First-principles data

At the r2SCAN+rVV10 level, TiSbSe3 (Pnma) (remark: the magnetic order is undecided) shows a net spin moment of 0.20 μ_B/atom. At the r2SCAN+U+rVV10 level, tetragonal Co₈TeO₁₀ (I4̄m2) shows a net spin moment of 0.00 μ_B/atom. At the DFT-r2SCAN level, inverse Heusler Mn₂NiSn shows a net spin moment of 0.08 μ_B/atom. In experiments on Mn2NiSn (alloy, Fm-3m), the saturation moment per atom is 0.7 μB (3 K, SQUID M(H) extrapolated from 7 T to zero field). According to DFT-r2SCAN, CaTiVCoCu (P-3m1) (remark: the magnetic order is undecided) has a net spin moment of 0.17 μ_B/atom. At the DFT-r2SCAN level, cubic Co₇Rh (Fm3̄m) shows a net spin moment of 1.77 μ_B/atom. According to r2SCAN+U, tetragonal CuGa₂O₄ (I4₁/amd) has a net spin moment of 0.00 μ_B/atom. At the r2SCAN+U level, monoclinic Ti₂OsO₆ (P2₁/c) shows a net spin moment of 0.00 μ_B/atom. According to r2SCAN+rVV10, hexagonal La₃MoAs₅ (P6₃/m) (remark: the magnetic order is undecided) has a net spin moment of 0.19 μ_B/atom.